First-principles data

We ran GGA-PBEsol on K2AlTlTe4 (I-42m) (remark: doubtful) and found that its εs is 13.6.
We ran GGA-PBEsol on Mg5S3SeTe (Imm2) (at a pressure of 1 GPa) and found that its εs is 7.1.
We ran r²SCAN on AgZnVO4 (I-4) and found that its εs is 8.0.
We ran SOGGA on yttrium sesquiselenide (Y2Se3) (R-3c) and found that its εs is 17.6.
We ran GGA-PBEsol on CaO3 (Aea2) ((001)-plane biaxial strain: +1.5%) and found that its εs is 9.9.
When LaBiAl2O6 (R3) ((0001)-plane biaxial strain: +3%) is calculated with r²SCAN, the εs is 75.3.
We ran r²SCAN on ordered Rb2S0.5Se0.5 (P4/mmm) ((001)-plane biaxial strain: +1%) and found that its εs is 5.9.
We ran GGA-PBEsol on CaLa2Se4 (Fd-3m) and found that its εs is 13.4.
We ran r²SCAN on KCuSe (Cmcm) (in the KCuS lattice) and found that its εs is 6.0.
When LiAgS (Cmme) is calculated with r²SCAN, the εs is 8.2.
We ran PBEsol+D3(BJ)-ATM on potassium hexafluorotantalate(V) (KTaF6) (Fm-3m) and found that its εs is 3.6.
We ran LDA on SrMg2F6 (P-31m) and found that its εs is 6.2.
We ran r2SCAN+D3(BJ)-ATM on ZnBi2TiO6 (R3) and found that its εs is 39.9.
When magnesium silicon nitride (MgSiN2) (Cm) is calculated with r²SCAN, the εs is 8.3. In experiments on MgSiN2 (Pna21), the static permittivity is 10 (powder).
When Ca3MgC4N8 (R-3m) is calculated with GGA-PBEsol, the εs is 8.5.
When NaInSeTe (I2_12_12_1) is calculated with r²SCAN, the εs is 8.4.
We ran r²SCAN on TiO2(B) (C2/m) and found that its εs is 29.8. Measurements on TiO2 (phase not stated) find a static permittivity of 100 (same at 1 MHz).
When MgZnGe2P4 (I-4) (in the MgCdGe2P4 lattice) is calculated with GGA-PBEsol (remark: doubtful), the εs is 14.1.
When CdBe4SSe4 (I-4m2) is calculated with r²SCAN, the εs is 8.6.
When K2CdSiSe4 (I-4) is calculated with GGA-PBEsol, the εs is 12.2.
When Hf3SnO8 (I-42m) ((001)-plane biaxial strain: +1.2%) is calculated with r²SCAN, the εs is 119.7. As measured, unstrained Hf3SnO8 (alloy, Pbcn) has a static permittivity of 13 (dielectric measurement).
We ran r²SCAN on LuScB2O6 (R-3) and found that its εs is 12.3.
When MgPbF6 (Fm-3m) is calculated with GGA-PBEsol, the εs is 5.8.
We ran GGA-PBEsol on KNa2TlBrCl3 (Pm) and found that its εs is 9.1.
We ran r²SCAN on K2PdO2 (Cmc2_1) and found that its εs is 8.2.
We ran r2SCAN+D3(BJ)-ATM on Ca2NbN3 (C2/c) and found that its εs is 170.7.
We ran r2SCAN+D3(BJ)-ATM on ordered MgS0.8Te0.2 (I-4m2) ((001)-plane biaxial strain: +2%) and found that its εs is 6.7.
We ran r²SCAN on rhombohedral cadmium metastannate (under uniaxial strain of +1.5% in the [11-20] direction) and found that its εs is 11.8.
We ran PBEsol+U on Zn6ZrO8 (Fm-3m) and found that its εs is 27.6.
When In2Si2S3O3 (P1) is calculated with r²SCAN, the εs is 11.3.
When MgCdTeS (Cm) is calculated with GGA-PBEsol (remark: doubtful), the εs is 9.3.
We ran r²SCAN on cadmium aluminum sulfide (CdAl2S4) (I-4) (in the CdAl2Se4 lattice) and found that its εs is 8.2.